Computed values

## SrCaVO4 (I4mm, #107), -0.8% axial strain in the [001] direction
PBEsol results
average DOS within approximately ±0.2 eV of the Fermi level: 0.329 states/eV per atom
near-EF spin polarization: 82.03 %
maximum local spin moment: 0.571 Bohr magnetons
strain-induced change in total energy: 0.641 meV atom⁻¹
uniaxial normal stress (compression negative): -1.603 GPa

## Hf4WC5 (R-3m), +2.4% uniaxial strain along [0001], other dimensions held
PBEsol results
average nearest-neighbor distance: 2.275 Å
shortest C–neighbor distance in the first coordination shell: 2.224 Å
distance from C to its farthest first-shell neighbor: 2.322 Å

## TiSiO4 (Cmmm, #65), -1.5% biaxial strain parallel to (010)
PBE results
remark: without LO-TO splitting
highest phonon wavenumber at q = 0 (without LO–TO splitting): 860 cm^-1

## Ba3Ti2SnO9 (P4/mmm), at 4 GPa
PBEsol results
calculated bandgap energy: 1.76 eV

## Mo3ReS8 (P-6m2, #187), +1% axial strain in the [11-20] direction
GFN1-xTB (tight binding) results
average DOS within approximately ±0.4 eV of the Fermi level: 0.201 states/eV per atom
strain-induced change in total energy: 0.587 meV atom⁻¹
uniaxial normal stress (compression negative): 1.067 GPa

## CoIrNi2CuAl5 (Pm)
revTPSS results
remark: doubtful: it includes the strain energy of another functional's geometry
formation enthalpy: -0.61 eV/atom

## InAl2N3 (P3m1), +3% uniaxial strain along [11-20], other dimensions held
PBE results
wavenumber of the lowest-lying optical phonon at the Brillouin zone centre (negative if imaginary): 109.5 cm^-1

## InGaAlSb3 (P3m1, #156), +1.2% axial strain in the [11-20] direction
MACE-MPA-0 (machine-learned potential) results
wavenumber of the lowest-lying optical phonon at the Brillouin zone centre (negative if imaginary): 38.28 cm^-1

## ordered CuGa0.5Al0.5Se2 (I-4, #82), +3% axial strain in the [100] direction
PBEsol results
directionally averaged hole effective mass (harmonic mean): 0.189 m0
strain-induced change in total energy: 3.170 meV atom⁻¹
uniaxial normal stress (compression negative): 1.643 GPa

## Zn3Pb2SiCl18, sheet
r²SCAN results
E_vac − E_VBM: 8.07 eV

## NiWO4 (P2/c, #13), +3% axial strain in the [100] direction
B3LYP results
remark: not the ground state
total magnetic moment per atom: 0.33 Bohr magnetons per atom

## FeCo4 (I4/mmm), +1% uniaxial strain along [100]
MEAM (force field) results
strain-induced change in total energy: 0.926 meV atom⁻¹
uniaxial normal stress (compression negative): 2.510 GPa

## ZrHfSiO6 (P2), +1.5% uniaxial strain along [010]
PBEsol results
distance from Si to its farthest first-shell neighbor: 1.632 Å
mean ε_trans: -0.661 %

## rutile GeO2, +3% biaxial strain parallel to (001)
PBE results
calculated minimum direct band gap: 1.064 eV
expt.: unstrained GeO2 (rutile, P42/mnm): optical gap 5.35 eV (direct-allowed transition)

## BiBr3 (P63/m, #176)
PBE+D3(BJ) results
remark: doubtful: it relaxed to a cell whose proportions differ from the given one's by over 8%
cell volume per atom: 32.2 Å3/atom
expt.: BiBr3 (C2/m): volume 36.37 Å³/atom (diffraction)

## NaAu3S2 (C2/m, #12), at 1.5 GPa
r²SCAN results
cell volume per atom: 22.0 Å3/atom

## Sn2C (Imma, #74)
PBEsol results
ρ: 6.788 g/cm^3
average nearest-neighbor distance: 2.075 Å
a-axis length: 2.806 Å
b: 13.79 Å
unit-cell edge length c: 6.309 Å
mean distance between the Sn site and its first-shell neighbors: 2.332 Å

## SrPbNb2O6 (P4/mmm, #123), uniaxial ε_[001] = +2%, ε⊥ = 0
PBE results
average nearest-neighbor distance: 2.211 Å
shortest O–neighbor distance in the first coordination shell: 2.033 Å
distance from O to its farthest first-shell neighbor: 2.117 Å

## rutile TiO2 (P42/mnm, #136)
PBEsol results
remark: without LO-TO splitting
highest phonon wavenumber at q = 0 (without LO–TO splitting): 794 cm^-1
expt.: highest zone-centre phonon 826 cm⁻¹ (rutile, single crystal, B2g mode)

## Ge2Sb2Te5 (Cm, #8)
PET-OMat-S (machine-learned potential) results
cell volume per atom: 32.3 Å3/atom

## ordered Hf0.5Zr0.5S2 (Pc, #7)
PBE results
ρ: 5.346 g/cm^3
average nearest-neighbor distance: 2.539 Å
a-axis length: 6.154 Å
b: 6.371 Å
unit-cell edge length c: 6.399 Å
angle β between the conventional lattice vectors a and c: 99.81 degrees

## KNaSbNbO6 (F-43m, #216), +3% biaxial strain parallel to (110)
mBJ results
remark: doubtful
me*: 0.34 m0

## CdSb (Pbca, #61), +1.5% biaxial strain parallel to (001)
PBE+D3 results
cell volume per atom: 29.8 Å3/atom
expt.: unstrained CdSb (Pbca): volume 28.46 Å³/atom (diffraction)

## Ga2Al2SiO8 (Cm), +1.5% biaxial strain in the (001) plane, other dimensions held
PBEsol results
me*: 0.35 m0

## rock-salt PbTe
PBEsol results
aggregate compressional wave velocity VP: 3.133 km s⁻¹
transverse sound velocity vt of the polycrystalline aggregate: 1.817 km s⁻¹
Debye temperature from elastic constants: 186.6 K
expt.: longitudinal speed of sound 2910 m/s, or 2.91 km/s (rock-salt, ultrasonic), transverse speed of sound 1600 m/s (NaCl type), Debye temperature 176.7 K (rock salt, 0 K, from elastic constants, ultrasonic wave velocity)

## alpha-cristobalite-like CO2
PET-OMat-S (machine-learned potential) results
cell volume per atom: 7.8 Å3/atom
expt.: CO2 (Pa-3): volume 14.82 Å³/atom (150 K, diffraction)

## PbZnSe2 (R-3m, #166)
LDA results
average DOS within approximately ±0.2 eV of the Fermi level: 0.049 states/eV per atom

## HfTaC2 (R-3m)
PBEsol results
a-axis length: 3.190 Å
unit-cell edge length c: 15.68 Å
ρ: 13.82 g/cm^3
average nearest-neighbor distance: 2.244 Å
expt.: Ta0.5Hf0.5C (alloy, rock salt, Fm-3m): density 13.6 g/cm³ (X-ray diffraction)

## GeF2 (Pnma, #62)
rev-vdW-DF2 results
total energy with respect to the P212121 structure: 12.73 meV atom⁻¹

## MoReS3Se (P-6m2, #187), +3% biaxial strain parallel to (0001)
PBE+D3(BJ) results
strain along the (0001) plane normal: -2.454 %

## Nb2S5 (I4/mmm, #139)
MACE-MPA-0 (machine-learned potential) results
cell volume per atom: 35.3 Å3/atom

## Al2GeSiO7 (Cm, #8), +1% biaxial strain parallel to (001)
SevenNet-0 (machine-learned potential) results
strain-induced change in total energy: 1.536 meV atom⁻¹
average in-plane stress (tensile positive): 2.241 GPa